GGA-PBEsol run on ordered Sn0.125Si0.875C in P3m1, #156, uniaxially strained by -3% along [0001], zero transverse strain finished: computed band gap = 0.92 eV
HSE06 run on zincblende aluminum phosphide, +1.2% isotropic strain within the (110) plane finished: computed band gap = 2.28 eV [experiment: unstrained AlP (F-43m): band gap 2.45 eV (300 K, indirect)]
GGA-PBEsol run on ScMoGa2 in Pmm2, +2% biaxial strain in the (001) plane, other dimensions held finished: computed band gap = 0.00 eV
revPBE run on Hf3Zr2N5 in R-3m finished: computed band gap = 0.00 eV
rSCAN run on In3PSb2 in I-4m2, #119, +1.5% isotropic strain within the (001) plane finished: computed band gap = 0.00 eV
r2SCAN0 run on zincblende gallium arsenide, -2% isotropic strain within the (001) plane finished: computed band gap = 1.92 eV [experiment: unstrained GaAs (cubic, F-43m): band gap 1.42 eV (direct)]
HSE06 run on cadmium chloride in R-3m, #166, +1.5% isotropic strain within the (0001) plane finished: computed band gap = 4.45 eV [experiment: unstrained CdCl2 (R-3m): band gap 6.4 eV (single crystal, near-normal-incidence reflectance)]
GGA-PBEsol run on YScTa2O8 in P2, #3, uniaxially strained by +2% along [010], zero transverse strain finished: computed band gap = 4.10 eV
LDA (VWN) run on Li4Mg in C2/m, #12 finished: computed band gap = 0.00 eV
HSE06@PBE run on ordered In0.5Al0.5As0.875Sb0.125 in Pm, #6 finished: computed band gap = 0.91 eV
r²SCAN run on Al5BN6 in P3m1, #156, at a pressure of 5 GPa finished: computed band gap = 4.90 eV
LAK run on NbBi in I41md, #109, +1.6% isotropic strain within the (001) plane finished: computed band gap = 0.00 eV